Computed values

r2SCAN run on BaUSi2O8 [Cmcm], neutral missing O atom (v_O) (site 2 of 5), pure-element reservoirs, 24-atom supercell (remark: doubtful: it includes the strain energy of another functional's geometry) finished: formation enthalpy = 3.91 eV
HISS run on DyNi2P2 [I4/mmm] finished: electronic density of states near the Fermi level (within about 0.2 eV) = 0.195 states/eV per atom, spin polarization near the Fermi level = 2.87 %, highest spin moment of any atom = 5.032 μB
r2SCAN run on W2Cr2CN3 [P-6m2] finished: electronic density of states near the Fermi level (within about 0.4 eV) = 0.554 states/eV per atom
r2SCAN run on Cs2NaCoF6 [R-3m] finished: cell parameter a = 6.257 Å, c = 30.01 Å [measured: a = 6.23, c = 30.32 Å (powder, X-ray diffraction)]
SG4 run on La2YSb2 [P4/mbm] finished: electronic density of states near the Fermi level (within about 0.4 eV) = 0.921 states/eV per atom
vdW-DF-C09 run on Y3IrAu2In3 [P-62m], (10-10) surface, 6.6 Å film finished: theoretical band gap = 0.00 eV
LDA run on SrAgTeF [P4/nmm], (100) surface, 6.4 Å thick finished: ionisation energy = 3.27 eV
TM run on SrCl4 [P-1], Te substitutional on Cl (Te_Cl) (site 3 of 4), substituted fraction x = 1/24 (remark: doubtful: it includes the strain energy of another functional's geometry) finished: energy of substitution = 0.71 eV
HSE06 run on LiCaGaF6 [P312], (11-20) surface, 5.1 Å thick finished: mean nearest-neighbour distance = 1.844 Å, film thickness t from the outermost nuclear positions = 4.736 Å, minimum nearest-neighbour distance = 1.739 Å
r2SCAN run on BaPtAl2 [Cmcm], (001) surface, 11.0 Å thick finished: electronic density of states near the Fermi level (within about 0.2 eV) = 0.564 states/eV per atom
SevenNet-l3i5+D3(BJ) (machine-learned potential) run on K3AlO3 [C2/m], Ge substitutional on Al (Ge_Al), substituted fraction x = 1/4 finished: energy of substitution = 3.01 eV
HSE12 run on BeZn2Te3 [Imm2], (100) surface, 4.2 Å thick finished: conduction band minimum below the vacuum level = 2.54 eV
PBEsol run on AgZn2Ga [R3m], (11-20) surface, 7.3 Å thick finished: WF = 4.18 eV
r2SCAN run on ordered Hf0.5Ti0.5SSe [Pm], isolated sheet, 3 ML finished: ionisation energy = 5.79 eV
SOGGA run on CaPt2B2C [I4/mmm], neutral missing C atom (v_C), 30 atoms/cell finished: electronic density of states near the Fermi level (within about 0.4 eV) = 0.195 states/eV per atom
PBEsol run on Pd5AuIn6 [P2/m] finished: minimum nearest-neighbour distance = 2.766 Å